Calculated properties

Pd$_2$CuSn$_4$ in #166 / optB88-vdW / average DOS within approximately ±0.2 eV of the Fermi level: 0.378 states/eV per atom
TiNi$_7$ in #187 / mBEEF / net spin moment: 0.3 μB/atom
NaPdAu$_3$C$_6$N$_6$ in #149, pressurized to 4 GPa / MACE-MPA-0 (machine-learned potential) / mean atomic volume: 15 A^3/atom
ScSb in P213 / PBEsol / density: 6.080 g/cm³ / average distance from each atom to its closest neighbor: 2.944 Å / a: 5.668 Å / mean bond length between the Sc site and its 13 nearest neighbours: 3.244 Å
ordered Sr$_{0.5}$Ca$_{0.5}$AuSi in #164 / PET-OMat-S (machine-learned potential) (remark: without LO-TO splitting) / highest optical phonon frequency at Γ: 287 cm^-1
BaLaNO in #160, under biaxial strain of -2.4% in the (0001) plane, other dimensions fixed / PBEsol / average electron effective mass: 0.70 mₑ
Nb$_3$Co$_3$GeSi$_2$ in #174 / PET-OMat-S (machine-learned potential) / ΔE$_f$: -0.5 eV atom⁻¹
KAlTe$_2$ in #84 / HSE06 / a: 7.906 Å / lattice parameter c: 6.358 Å / density: 2.685 g/cm³ / average distance from each atom to its closest neighbor: 2.843 Å / smallest first-neighbour distance of potassium: 3.507 Å / first-shell K bond distance (max.): 4.260 Å
ordered Zn$_{0.2}$Cd$_{0.8}$Se in #82 / PET-OMAD-S (machine-learned potential) / ΔE$_f$: -0.6 eV atom⁻¹
VMnFe$_4$ in #216, constrained to the VMoFe$_4$ lattice / r2SCAN (remark: doubtful) / average distance from each atom to its closest neighbor: 2.505 Å / mean bond length between the Mn site and its 16 nearest neighbours: 2.814 Å
wurtzite-stannite Cu$_2$ZnSnS$_4$, biaxially strained by +1.2% in the (010) plane / SevenNet-l3i5 (machine-learned potential) / strain energy per atom: 1.925 meV per atom / avg. in-plane stress (+ = tension): 1.253 GPa
VNi$_2$Te$_6$ in #12 / LDA / net spin moment: 0.2 μB/atom
Ca$_3$NiTiO$_6$ in #167 / HSE06 / largest atomic spin magnetic moment: 1.691 μ_B
VW$_3$O$_8$ in #47 / mBEEF (remark: doubtful: it includes the strain energy of another functional's geometry) / ΔE$_f$: -2.1 eV atom⁻¹
TaW$_4$Cr$_4$ in #139, biaxially strained by -1% in the (001) plane / r2SCAN / mean atomic volume: 14 A^3/atom
In$_2$ZrCl$_6$ in #162 / LDA / mean atomic volume: 28 A^3/atom
Na$_5$CuO$_2$Te in #123 / PBEsol / incompressibility: 35 GPa
KScIn$_2$Br$_6$ in #146, R3 ordering, 80% unlike pairs / r2SCAN (remark: doubtful: a label or description may not fit the structure that was computed) / energy difference ΔE with respect to the R3 arrangement having 100% dissimilar-atom pairs: 1.032 meV per atom
CH$_4$P$_2$Te in #18, pressurized to 0.5 GPa / LDA / mean atomic volume: 14 A^3/atom
TiMoS$_2$Te$_2$ in #156 / HSE06+D3(BJ) (remark: doubtful: it includes the strain energy of another functional's geometry) / ΔE$_f$: -0.8 eV atom⁻¹
Zr2N2O in I4/mmm, +3% biaxial strain in the (100) plane / LDA / strain energy per atom: 18.37 meV per atom / avg. in-plane stress (+ = tension): 5.994 GPa
KS in #194, initialized in the NiAs-type phase / rSCAN / average DOS within approximately ±0.2 eV of the Fermi level: 1.165 states/eV per atom / mean carrier speed at the Fermi energy: 2.718 10⁵ m/s
MnFe8Pt2Pd in Amm2 / MACE-MPA-0 (machine-learned potential) (remark: not the ground state) / incompressibility: 151 GPa
Co$_4$PtPdNi$_2$ in #65, pressurized to 10 GPa / PBEsol+SOC / net spin moment: 1.1 μB/atom
Hf5Ir4Co in P4/mmm / HSE06 (remark: not the ground state) / average DOS within approximately ±0.2 eV of the Fermi level: 0.465 states/eV per atom / DOS spin polarization near E$_F$: 4.87 % / largest atomic spin magnetic moment: 1.892 μ_B
Ca$_3$SiO in #74, uniaxial strain ε = -2% along [100] / HSEsol / computed minimum direct band gap: 0.492 eV [measured: unstrained Ca3SiO (Imma): band gap 0.87 eV (powder, diffuse reflectance)]
CaPdAg in Imma / PBEsol / Θ$_D$ (elastic): 279.1 K
ordered In$_{0.5}$Al$_{0.5}$Sb$_{0.25}$As$_{0.75}$ in #65 / rMS-RPBEl / mean atomic volume: 22 A^3/atom
A15 V$_3$Sn / r2SCAN / average DOS within approximately ±0.2 eV of the Fermi level: 1.425 states/eV per atom
Ba$_2$HfOS$_3$ in #71 / SevenNet-0 (machine-learned potential) / mean atomic volume: 24 A^3/atom
PbB$_2$S$_4$ in #97 / PBEsol (remark: doubtful) / direction-averaged hole mass m$_h$ (harmonic mean): 0.583 mₑ
IrCo$_3$Al$_4$ in #123 / PBEsol / lowest zone-center optical phonon frequency (negative if imaginary): 103.6 cm^-1